DFT results

crystal; symmetry; case; theory; remark; result; experiment
monoclinic Ti₅Ge₂Si₃; P2/m; under 4.5 GPa; DFT-PBEsol; doubtful; density of states within about 0.2 eV of the Fermi level 0.536 states/eV per atom; -
monoclinic Cd₆STeSe₄; C2/m; -; DFT-r2SCAN; -; volume 23.5 Å³ per atom; -
monoclinic HfWO₅; C2/m; -0.5% uniaxial deformation along [001]; DFT-PBEsol; doubtful; mean electron effective mass 1.29 electron masses; -
C40 CrSi2; P6222; -1% uniaxial strain along [0001]; DFT-r2SCAN; without LO-TO splitting; highest zone-center phonon frequency 499 cm⁻¹; CrSi2 (P6222): highest zone-centre phonon 456 cm⁻¹ (the highest Raman-active mode, at 295 K, by Raman spectroscopy, on a single crystal)
tetragonal Fe₅Co₂Ni; P4₂/mmc; -; SOGGA11; -; "density of states within about 0.4 eV of the Fermi level 1.081 states/eV per atom; spin polarisation near the Fermi level -46.37 %; largest spin moment on one atom 2.554 μB"; -
orthorhombic Nb₈Pt; Fmmm; -; GFN1-xTB (tight binding); -; volume 18.4 Å³ per atom; -
tetragonal Mn₃Al₄; I4/mmm; -; DFT-r2SCAN; -; "density 4.503 g/cm³; mean distance to the nearest neighbour 2.605 Å; lattice constant a 3.074 Å; lattice constant c 21.28 Å; mean distance from the Mn site to its first shell of neighbours 2.651 Å"; -
rhombohedral La₂NiAlO₆; R3̄; alternating spin-up and spin-down (101̄1) planes; DFT-r2SCAN; -; "density 6.831 g/cm³; mean distance to the nearest neighbour 1.993 Å"; -
TaRh; P4/mmm; -; DFT-r2SCAN; -; bulk modulus 257 GPa; -
orthorhombic B₂NP; Pmn2₁; -; PET-OMAD-S (machine-learned potential); -; elastic Debye temperature 1204 K; -
RhTi7; Fm-3m; -; PET-OMAD-S (machine-learned potential); -; formation energy -0.09 eV per atom; -
NbIr2Fe; Cmcm; -; DFT-r2SCAN; doubtful: it includes the strain energy of another functional's geometry; formation energy -0.37 eV per atom; -